* trigonal WMoAl10 (P312), under 16 GPa pressure: DFT-r2SCAN average DOS within approximately ±0.4 eV of the Fermi level 0.159 states/eV per atom
* monoclinic W4S3Se5 (Cm), +1.5% biaxial strain in (100), no Poisson relaxation: GFN1-xTB (tight binding) hole eff. mass (directional harmonic avg.) 0.678 m₀, total energy per atom referenced to zero strain 5.389 meV per atom, mean biaxial stress (tension positive) 3.088 GPa
* orthorhombic TiGeO4 (Cmmm): DFT-PBEsol cell parameter a 6.403 Å, unit-cell parameter b 6.429 Å, unit-cell parameter c 2.894 Å, calculated density 5.144 g cm⁻³, nearest-neighbor distance averaged over all atoms 1.912 Å
* orthorhombic MgFeF4 (Cmmm), uniaxial strain ∥ [001]: -2.25%: PBE+U maximum spin magnetic moment on a single atom 3.814 μB, total energy per atom referenced to zero strain 2.386 meV per atom, uniaxial stress (+ tensile, − compressive) -2.592 GPa
* monoclinic HfFe5Sn2Ge2 (Cm): DFT-r2SCAN net magnetic moment μ 1.1 μ_B/atom
* AgCuPdSn (Pm): SevenNet-0 (machine-learned potential) arithmetic mean of the Voigt and Reuss shear moduli 17.34 GPa, Young's modulus (Voigt–Reuss–Hill average) 49.30 GPa, Poisson's ratio (Voigt–Reuss–Hill average) 0.421, polycrystalline longitudinal sound velocity 3.603 km/s, vt (polycrystal) 1.328 km/s, Debye temperature (elastic) 175.5 K
* trigonal Ge3SSeTe (P3m1), -2.25% biaxial strain in (11-20), no Poisson relaxation: DFT-PBE total energy per atom referenced to zero strain 7.127 meV per atom, mean biaxial stress (tension positive) -2.251 GPa
* GaAlSb2 (Cm), Cm order with 39% unlike pairs: DFT-PBE formation energy -0.2 eV per atom
* orthorhombic ZrTi3N4 (Cmmm): DFT (LDA) average DOS within approximately ±0.2 eV of the Fermi level 0.419 states/eV per atom
* orthorhombic PbSnO3 (Cmcm): DFT-HSE06 calculated lowest direct band-gap energy E_dir 3.147 eV [observed: PbSnO3 (Fd-3m): band gap = 2.8 eV (powder, UV-vis diffuse reflectance)]
* tetragonal HfZrCu6B (P4mm): vdW-DF-cx calculated energy band gap 0.0 eV
* monoclinic ZrI4 (P2/c): SevenNet-0+D3(BJ) (machine-learned potential) formation energy -1.3 eV per atom [observed: ZrI4 (phase not stated): formation enthalpy = -484.93 kJ/mol (298 K)]